Calculated properties

At the HSE06 level, Ti2MnIr2CuGa2 (space group P-4m2) shows a DOS near E$_F$ (about ±0.2 eV) of 0.237 states/eV per atom.
At the PBEsol+D3(BJ) level, Ga$_4$Te$_3$Se (space group #156) shows a m$_e$* of 0.12 m_e.
According to PBEsol, CaRhSn$_3$ (space group #107) has a C33 of 105.5 GPa, a C44 of 9.47 GPa, a polarization-averaged intraband plasma energy of 3.987 eV, an intraband plasma frequency ω$_p$ (E ∥ ab) of 3.671 eV, a Drude plasma energy ħω_p along the c axis of 4.554 eV and a mean ρ$_0$ × λ over crystal directions of 20.61 10⁻¹⁶ Ω m².
According to PBEsol, Rb$_2$FCl (space group #166) has a V/N of 27.9 Å³ per atom.
According to PET-OMat-S (machine-learned potential), corundum-type V2O3 (space group R-3c) has a V/N of 10.7 Å³ per atom. Measurements on V2O3 (R-3c) find a volume of 9.91 Å³/atom (diffraction).
At the PBEsol level, LiZn$_2$InO$_4$ (space group #121) (remark: doubtful) shows a mean high-frequency relative permittivity of 4.751, a mean κ$_{lat}$ (T = 300 K) of 14.26 W/mK, a κ$_L$ (⊥ c, 300 K) of 14.06 W/mK, a lattice thermal conductivity parallel to c (300 K) of 14.67 W/mK, an isotropic average of the lattice thermal conductivity tensor at room temperature in the absence of isotopic disorder of 14.63 W/mK and a n$_∞$ (orientational average) of 2.180.
According to r2SCAN, Y$_4$AsP$_2$Se (space group #10) (-0.75% biaxial strain parallel to (001)) (remark: without LO-TO splitting) has an ω$_{max}$(Γ) of 311 cm-1.
At the HSE06 level, MgCdSe$_2$ (space group #115) (-1.2% biaxial strain parallel to (001)) shows a computed smallest valence-to-conduction band gap at the same k-point of 2.473 eV.
At the LDA level, TiWC (space group #109) shows a DOS near E$_F$ (about ±0.4 eV) of 0.431 states/eV per atom.
According to PBEsol, Sc$_2$Co (space group #140) (remark: without LO-TO splitting) has an ω$_{max}$(Γ) of 253 cm-1.
At the PBEsol level, TaTi$_2$InB (space group #123) shows a bulk modulus B of 154 GPa.
At the PBEsol level, Sc$_8$Zr$_2$MgZn (space group #139) shows a C33 of 79.79 GPa, a C44 of 53.79 GPa, a Poisson's ratio (Voigt–Reuss–Hill average) of 0.288, a polycrystalline longitudinal sound velocity of 5.170 km/s, a polycrystalline shear wave velocity of 2.821 km/s and an elastic-constant Debye temperature T$_D$ of 333.5 K.
According to PBEsol, PbCaS$_2$ (space group #166) has a directional harmonic mean hole mass ⟨1/m$_h$*⟩⁻¹ of 0.312 m_e, a G$_H$ of 34.87 GPa, a VRH-averaged elastic modulus E of 87.77 GPa, a C11 of 101.2 GPa and a C12 of 31.88 GPa.
According to PBEsol, LiNb$_3$O$_8$ (space group #15) has a polycrystalline shear wave velocity of 3.348 km/s and an elastic-constant Debye temperature T$_D$ of 492.7 K.
According to LDA (VWN), Co6ZnGaSn4 (space group P6/mmm) has a computed band gap of 0.00 eV.
According to r2SCAN, MgCN$_2$ (space group #166) (P = 8 GPa) has a relative volume change of -6.763 %.
At the HSE06 level, LaNaOS (space group #129) shows a computed smallest valence-to-conduction band gap at the same k-point of 4.245 eV.
According to r2SCAN, NaMg2AlSe4 (space group I-42m) has a V/N of 26.3 Å³ per atom.
At the PBEsol level, ZnZrPbO$_5$ (space group #2) shows a m$_e$* of 0.33 m_e.
At the r2SCAN level, YLuZr (space group #156) shows an in-plane ρ$_0$ × λ (⊥ c) of 12.04 10⁻¹⁶ Ω m² and a c-axis resistivity–mean free path product of 20.65 10⁻¹⁶ Ω m².
According to r2SCAN, rock-salt TiN (space group Fm-3m) (+1.5% biaxial strain in the (001) plane) has an e-ph resistivity at room temperature (I ∥ ab) of 21.52 uOhm cm, a c-axis ρ$_e$-ph at room temperature of 16.25 uOhm cm, an electron-phonon coupling parameter of 0.841 and a conduction-electron mean free path at room temperature of 3.282 nm. In the lab, unstrained TiN (Fm-3m) shows a resistivity of 25 μΩ cm (bulk). In the lab, unstrained TiN (face-centred cubic, Fm-3m) shows a resistivity of 21.7 μΩ cm.
According to HSE06+BSE, KClF2 (space group R-3m) has an E$_b$ (lowest direct exciton) of 4.586 eV.
At the r²SCAN+D4 level, Mg2PAs3 (space group Cmc21) shows a computed smallest valence-to-conduction band gap at the same k-point of 1.129 eV.
According to HSE06, Al$_2$Se$_5$ (space group #87) (-1% biaxial strain parallel to (001)) has a computed band gap of 2.40 eV.